First-principles data

crystal; symmetry; case; experiment; method; remark; result
MgHfTiO5; Cmc2_1, orthorhombic; +2.4% isotropic strain within the (001) plane; -; r²SCAN; -; "maximum first-shell bond length around hafnium 2.209 angstrom; relative change in the (001) interplanar spacing -1.513 %"
Mn3Co4Si; I4/mmm, tetragonal; -; -; GGA-PBEsol; -; net magnetization 1.62 μ_B/atom
Zr2VNi3; R-3m; -; -; RPA@r2SCAN; -; ΔHf -0.31 eV/atom
Ti4Ni3; P6/mmm; -; -; MACE-MPA-0 (machine-learned potential); -; "arithmetic mean of the Voigt and Reuss shear moduli 55.80 GPa; Hill Young's modulus EH 148.8 GPa; elastic tensor component C11 263.0 GPa; elastic tensor component C12 109.5 GPa; elastic tensor component C13 105.1 GPa; elastic tensor component C33 189.0 GPa"
Sr2ZrPd3Sb4; P-4m2, tetragonal; -; -; AM05; -; volume per atom 23.9 A^3/atom
RbCrI3; C2/m; -; -; MS-B86bl; -; highest spin moment of any atom 3.816 Bohr magnetons
DyCoGa5; P4/mmm, tetragonal; -; -; HSE; -; "density of states N(E) averaged over approximately EF ± 0.2 eV 0.204 states/eV per atom; spin polarization near EF -4.44 %; highest spin moment of any atom 4.980 Bohr magnetons"
Ru3ZnSi2; P4/mmm, tetragonal; 12 GPa; -; r²SCAN; -; density of states N(E) averaged over approximately EF ± 0.2 eV 0.567 states/eV per atom
Mn2FeGa; F-43m; -; -; HSE; doubtful; calculated bandgap energy 0.00 eV
In4AlP4Sb; Imm2, orthorhombic; -; -; GGA-PBEsol; -; incompressibility 64 GPa
CaCdMo2O8; I-4, tetragonal; constrained to the SrCaMo2O8 lattice; -; SCAN; -; median optical transition energy 7.402 eV
BaAuO2; Cmmm, orthorhombic; -; -; GAM; -; incompressibility 67 GPa
BaSrCu2O8; P1, triclinic; -; -; r²SCAN; -; volume per atom 13.8 A^3/atom
gallium vanadate (GaVO4); Pnc2, orthorhombic; -; -; r²SCAN; -; "transverse acoustic velocity vT in polycrystalline form 3.682 km/s; elastic Debye temperature θD 576.1 K"
wurtzite-stannite Cu2HgGeS4; Pmn2_1, orthorhombic; 12 GPa; Cu2HgGeS4 (high-temperature orthorhombic, Pmn21) at ambient pressure: band gap 1.6 eV; AK13; -; calculated smallest valence-to-conduction band gap at the same k-point 1.222 eV
tin monoxide (SnO); Pca2_1, orthorhombic; under uniaxial strain of +1.5% in the [100] direction; -; HSE; -; CBM effective mass 0.48 m_e
TaAgGa2; P4/mmm, tetragonal; -; -; PET-OMat-S (machine-learned potential); -; min. optical phonon freq. at Γ (imag. as negative) 90.29 cm-1
BeHg3TeS3; Amm2; -; -; BEEF-vdW; -; "reflectivity at 589 nm 32.71 %; n at 589 nm 3.384; extinction coefficient k at 589 nm 0.947; n at 193 nm 2.047; extinction coefficient k at 193 nm 1.676"
Ru2IrCo3Ni2; Pmmm, orthorhombic; +0.75% isotropic strain within the (001) plane; -; DFT-LDA; -; "density of states N(E) averaged over approximately EF ± 0.2 eV 1.384 states/eV per atom; spin polarization near EF -12.20 %; highest spin moment of any atom 1.363 Bohr magnetons"
ditantalum boride (Ta2B); I4/mcm, tetragonal; (001) plane strained biaxially by +4.5%, remaining dimensions unchanged; -; GGA-PBEsol; -; "density of states N(E) averaged over approximately EF ± 0.2 eV 0.518 states/eV per atom; strain-induced change in total energy 93.61 meV per atom; mean in-plane stress σ∥ (positive = tensile) 23.05 GPa"
strontium subnitride (Sr2N); R-3m, rhombohedral; constrained to the Ca2N lattice; -; r2SCAN+D3(BJ); without LO-TO splitting; highest-frequency Γ mode without LO–TO splitting 450 cm-1
CO2; P42/mnm; -; -; DD-r2SCANH; -; calculated bandgap energy 11.94 eV
Y2Sc2O; P4/mmm; at 4 GPa; -; r2SCAN-L; -; calculated bandgap energy 0.00 eV
NpCl3; P63/m; -; volume 25.36 Å³/atom (diffraction); MACE-MPA-0 (machine-learned potential); -; volume per atom 25.9 A^3/atom